Computed values

At the HSE06 level, Pb2Se3S in Pm shows a density ρ of 6.116 g/cm^3, a mean nearest-neighbour distance of 2.478 angstrom, a unit-cell edge length a of 5.496 angstrom, a unit cell dimension b of 4.509 angstrom, a c-axis length of 7.488 angstrom and a ∠(a, c) of the conventional cell of 90.93 deg.
According to PBEsol, GaW in Cmcm has a density ρ of 14.06 g/cm^3, a mean nearest-neighbour distance of 2.572 angstrom, a unit-cell edge length a of 2.691 angstrom, a unit cell dimension b of 10.09 angstrom, a c-axis length of 4.413 angstrom and an average W-site bond length (11 nearest neighbors) of 2.801 angstrom.
At the PBEsol level, Hf₂PbSrS₄O₂ in Imm2 shows a density ρ of 6.686 g/cm^3, a mean nearest-neighbour distance of 2.321 angstrom, a unit-cell edge length a of 7.223 angstrom, a unit cell dimension b of 7.859 angstrom, a c-axis length of 7.107 angstrom and a mean O–neighbor distance (2 nearest neighbors) of 2.010 angstrom.
At the r2SCAN level, SnHfSi₂CGe₃ in Cm shows a density ρ of 6.012 g/cm^3, a mean nearest-neighbour distance of 2.230 angstrom, a unit cell dimension b of 3.880 angstrom, a c-axis length of 6.227 angstrom, a ∠(a, c) of the conventional cell of 97.74 deg and a mean first-shell distance at the Hf site of 2.205 angstrom.
According to r2SCAN, GaZr₆Si in P6̄m2 has a density ρ of 6.607 g/cm^3, a mean nearest-neighbour distance of 2.976 angstrom, a unit-cell edge length a of 6.118 angstrom, a c-axis length of 5.002 angstrom and an average Si-site bond length (12 nearest neighbors) of 3.042 angstrom.
At the HSE06 level, GaNaGe in P6₃/mmc shows a density ρ of 3.830 g/cm^3, a mean nearest-neighbour distance of 2.737 angstrom, a unit-cell edge length a of 4.184 angstrom, a c-axis length of 9.456 angstrom and an average Na-site bond length (12 nearest neighbors) of 3.380 angstrom.
According to PBEsol, Ag₂BaS₂ in P3̄m1 has a density ρ of 6.071 g/cm^3, a mean nearest-neighbour distance of 2.708 angstrom, a unit-cell edge length a of 4.301 angstrom, a c-axis length of 7.122 angstrom and an average Ba-site bond length (6 nearest neighbors) of 3.091 angstrom. Measurements on it find a = 4.386, c = 7.194 Å (diffraction).
At the r2SCAN level, Sr2LaTaO6 in C2/m shows a density ρ of 6.464 g/cm^3, a mean nearest-neighbour distance of 2.140 angstrom, a unit-cell edge length a of 10.20 angstrom, a unit cell dimension b of 5.972 angstrom, a c-axis length of 6.017 angstrom and a ∠(a, c) of the conventional cell of 124.0 deg.